First-principles data

Crystal; Symmetry; Functional; Remark; Result; lab value
InAlB2N4; R3m; PET-OMAD-S (machine-learned potential); -; "shear modulus (Hill average) 63.72 GPa; Young's modulus (Hill average) 174.0 GPa; elastic constant C11 264.0 GPa; elastic constant C12 214.7 GPa; elastic constant C13 106.5 GPa; elastic constant C33 600.7 GPa"; -
CuCrWS4; P2/m; MACE-MPA-0 (machine-learned potential); -; "shear modulus (Hill average) 15.24 GPa; Young's modulus (Hill average) 41.33 GPa"; -
Ti₂Ni₂InP; R3m; PET-OMat-S+D3(BJ) (machine-learned potential); -; "shear modulus (Hill average) 65.69 GPa; Young's modulus (Hill average) 170.9 GPa; elastic constant C11 224.8 GPa; elastic constant C12 100.8 GPa; elastic constant C13 104.1 GPa; elastic constant C33 222.2 GPa"; -
Co₃PdPt₃; R3; PET-OMat-S (machine-learned potential); -; "shear modulus (Hill average) 71.62 GPa; Young's modulus (Hill average) 188.6 GPa; elastic constant C11 299.8 GPa; elastic constant C12 129.8 GPa; elastic constant C13 95.55 GPa; elastic constant C33 301.2 GPa"; -
Sn₃GePb₂; Imm2; PET-MAD-S 1.6 (machine-learned potential); -; "shear modulus (Hill average) 16.95 GPa; Young's modulus (Hill average) 44.57 GPa"; -
VMoSe₂; P-3m1; MACE-MPA-0 (machine-learned potential); -; "shear modulus (Hill average) 43.19 GPa; Young's modulus (Hill average) 109.7 GPa; elastic constant C11 78.91 GPa; elastic constant C12 55.01 GPa; elastic constant C13 104.4 GPa; elastic constant C33 254.9 GPa"; -
Sn₂Te₃S; R-3m; MACE-MPA-0 (machine-learned potential); -; "shear modulus (Hill average) 7.10 GPa; Young's modulus (Hill average) 19.34 GPa; elastic constant C11 38.08 GPa; elastic constant C12 20.56 GPa; elastic constant C13 15.22 GPa; elastic constant C33 34.58 GPa"; -
In₅As₄Sb; R3m; MACE-MPA-0+D3(BJ) (machine-learned potential); -; "shear modulus (Hill average) 18.20 GPa; Young's modulus (Hill average) 49.02 GPa; elastic constant C11 84.47 GPa; elastic constant C12 40.25 GPa; elastic constant C13 34.85 GPa; elastic constant C33 90.01 GPa"; -
NbMoN₂; P-3m1; PET-OMat-S (machine-learned potential); -; "shear modulus (Hill average) 192.4 GPa; Young's modulus (Hill average) 480.7 GPa; elastic constant C11 491.8 GPa; elastic constant C12 202.3 GPa; elastic constant C13 202.9 GPa; elastic constant C33 713.6 GPa"; -
In2YAl3N6; Cm; SevenNet-0 (machine-learned potential); -; "shear modulus (Hill average) 64.23 GPa; Young's modulus (Hill average) 168.2 GPa"; -
Ca3In2; P4/mbm; SevenNet-l3i5 (machine-learned potential); -; "shear modulus (Hill average) 12.16 GPa; Young's modulus (Hill average) 32.18 GPa; elastic constant C11 50.06 GPa; elastic constant C12 21.85 GPa; elastic constant C13 26.35 GPa; elastic constant C33 30.93 GPa"; -
TaTi2VO8; Cm; PET-OMat-S+D3(BJ) (machine-learned potential); -; "shear modulus (Hill average) 60.43 GPa; Young's modulus (Hill average) 162.6 GPa; Poisson's ratio (Hill average) 0.346; longitudinal speed of sound in a polycrystal 7.163 km/s; transverse speed of sound in a polycrystal 3.478 km/s; elastic Debye temperature 499.8 K"; -
HfMo₃N₄; P-3m1; PET-MAD-S 1.6 (machine-learned potential); -; "shear modulus (Hill average) 169.9 GPa; Young's modulus (Hill average) 428.0 GPa; elastic constant C11 439.5 GPa; elastic constant C12 184.0 GPa; elastic constant C13 214.5 GPa; elastic constant C33 603.7 GPa"; -
Hf₂CoPtSi₄; Pm; MACE-MPA-0 (machine-learned potential); doubtful: it relaxed to a cell whose proportions differ from the given one's by over 8%; "shear modulus (Hill average) 55.14 GPa; Young's modulus (Hill average) 145.1 GPa; Poisson's ratio (Hill average) 0.316; longitudinal speed of sound in a polycrystal 4.610 km/s; transverse speed of sound in a polycrystal 2.392 km/s; elastic Debye temperature 319.1 K"; -
CaMgTi₂P₄; P4/mmm; MACE-MPA-0 (machine-learned potential); -; "shear modulus (Hill average) 47.72 GPa; Young's modulus (Hill average) 120.0 GPa; elastic constant C11 183.3 GPa; elastic constant C12 24.56 GPa; elastic constant C13 36.72 GPa; elastic constant C33 178.1 GPa"; -
zinc-blende gallium monoarsenide; F-43m; LAK; -; "shear modulus (Hill average) 47.20 GPa; Young's modulus (Hill average) 114.7 GPa; elastic constant C11 111.5 GPa; elastic constant C12 44.97 GPa; elastic constant C44 59.70 GPa"; shear modulus = 46.6 GPa, Young's modulus = 119 GPa (single crystal), C11 = 118.8 GPa (single crystal, 298 K, adiabatic), C12 = 53.8 GPa (zincblende, 300 K, recommended value), C44 = 59.9 GPa (zincblende, single crystal, 77 K)
rock-salt sodium fluoride; -; DFT (PBEsol); -; "shear modulus (Hill average) 31.99 GPa; Young's modulus (Hill average) 78.98 GPa; elastic constant C11 105.0 GPa; elastic constant C12 21.88 GPa; elastic constant C44 26.82 GPa"; shear modulus = 31.3 GPa (298 K, Hill average of single-crystal elastic constants, ultrasonic), Young's modulus = 77 GPa (cubic, 293 K, polycrystal average from single-crystal data), C11 = 108.5 GPa (4.2 K), C12 = 24.2 GPa (cubic, single crystal, 298 K), C44 = 28.22 GPa (NaCl type, single crystal, 300 K, adiabatic)
AgCuHgI₄; P222; SevenNet-l3i5 (machine-learned potential); -; "shear modulus (Hill average) 5.86 GPa; Young's modulus (Hill average) 15.26 GPa; Poisson's ratio (Hill average) 0.302; longitudinal speed of sound in a polycrystal 1.936 km/s; transverse speed of sound in a polycrystal 1.031 km/s; elastic Debye temperature 102.1 K"; -
Ge₅Si₇; Cm; GFN1-xTB (tight binding); -; "shear modulus (Hill average) 40.93 GPa; Young's modulus (Hill average) 104.6 GPa; Poisson's ratio (Hill average) 0.278; Vickers hardness (empirical estimate) 6.180 GPa; longitudinal speed of sound in a polycrystal 6.280 km/s"; -
AgAlC2O6; R-3; MACE-MPA-0 (machine-learned potential); -; "shear modulus (Hill average) 35.83 GPa; Young's modulus (Hill average) 94.26 GPa; elastic constant C11 220.6 GPa; elastic constant C12 73.29 GPa; elastic constant C13 54.87 GPa; elastic constant C33 75.94 GPa"; -
Rb₂NbPAs; Immm; SevenNet-0 (machine-learned potential); -; "shear modulus (Hill average) 16.50 GPa; Young's modulus (Hill average) 42.94 GPa"; -
AuSbSe₂; R3m; MACE-MPA-0 (machine-learned potential); -; "shear modulus (Hill average) 7.03 GPa; Young's modulus (Hill average) 18.27 GPa; elastic constant C11 53.52 GPa; elastic constant C12 31.50 GPa; elastic constant C13 4.10 GPa; elastic constant C33 9.40 GPa"; -
TaSi4C5; R3m; PET-OMat-S (machine-learned potential); -; "shear modulus (Hill average) 122.3 GPa; Young's modulus (Hill average) 305.1 GPa; elastic constant C11 413.7 GPa; elastic constant C12 106.8 GPa; elastic constant C13 75.80 GPa; elastic constant C33 468.1 GPa"; -
CdMnTe2; R3m; SevenNet-l3i5 (machine-learned potential); not the ground state; "shear modulus (Hill average) 11.16 GPa; Young's modulus (Hill average) 30.49 GPa; elastic constant C11 54.03 GPa; elastic constant C12 30.66 GPa; elastic constant C13 27.92 GPa; elastic constant C33 60.77 GPa"; -
w-BN; P63mc; rev-vdW-DF2; -; "shear modulus (Hill average) 385.8 GPa; Young's modulus (Hill average) 863.7 GPa; energy relative to the P63/mmc structure 11.60 meV/atom"; "BN (hexagonal, P63/mmc): Young's modulus = 35 GPa (ceramic, hot-pressed, perpendicular direction); BN (zincblende, F-43m): shear modulus = 410 GPa (ceramic, resonance ultrasound spectroscopy with micromechanics correction)"
CuCdZn2O4; Pm; MACE-MPA-0 (machine-learned potential); -; "shear modulus (Hill average) 25.56 GPa; Young's modulus (Hill average) 71.25 GPa; Poisson's ratio (Hill average) 0.394; longitudinal speed of sound in a polycrystal 5.012 km/s; transverse speed of sound in a polycrystal 2.099 km/s; elastic Debye temperature 298.6 K"; -
GeSi₅N₈; Pm; DFT (PBE); -; "shear modulus (Hill average) 111.1 GPa; Young's modulus (Hill average) 285.8 GPa; Poisson's ratio (Hill average) 0.286; Vickers hardness (empirical estimate) 16.77 GPa; longitudinal speed of sound in a polycrystal 10.27 km/s"; -
open-framework elemental silicon (Si24); Cmcm; Tersoff (force field); -; "shear modulus (Hill average) 36.32 GPa; Young's modulus (Hill average) 95.13 GPa; Poisson's ratio (Hill average) 0.310; Vickers hardness (empirical estimate) 5.484 GPa; longitudinal speed of sound in a polycrystal 7.880 km/s; transverse speed of sound in a polycrystal 4.137 km/s"; "Si (Fd-3m): shear modulus = 64.1 GPa, Young's modulus = 162 GPa, Vickers hardness = 12 GPa, longitudinal speed of sound = 9 km/s (293 K), transverse speed of sound = 5.33 km/s; Si (phase not stated): Poisson's ratio = 0.22 (single crystal, listed for {111} silicon)"
Cu₄SnAs₁₀; R3m; MACE-MPA-0 (machine-learned potential); -; "shear modulus (Hill average) 15.97 GPa; Young's modulus (Hill average) 42.99 GPa; elastic constant C11 67.34 GPa; elastic constant C12 32.23 GPa; elastic constant C13 33.19 GPa; elastic constant C33 88.72 GPa"; -
TiNbMo₂; P2/m; PET-OMAD-S (machine-learned potential); -; "shear modulus (Hill average) 49.15 GPa; Young's modulus (Hill average) 135.5 GPa; Poisson's ratio (Hill average) 0.378; longitudinal speed of sound in a polycrystal 5.361 km/s; transverse speed of sound in a polycrystal 2.374 km/s; elastic Debye temperature 317.7 K"; -
RuIrNiSi₆; P3m1; MACE-MPA-0 (machine-learned potential); -; "shear modulus (Hill average) 23.22 GPa; Young's modulus (Hill average) 66.57 GPa; elastic constant C11 188.9 GPa; elastic constant C12 146.4 GPa; elastic constant C13 151.7 GPa; elastic constant C33 249.5 GPa"; -
pyrochlore silver tantalate; Fd-3m; DFT (r2SCAN); -; "shear modulus (Hill average) 69.42 GPa; Young's modulus (Hill average) 179.2 GPa; elastic constant C11 217.3 GPa; elastic constant C12 105.7 GPa; elastic constant C44 80.35 GPa"; -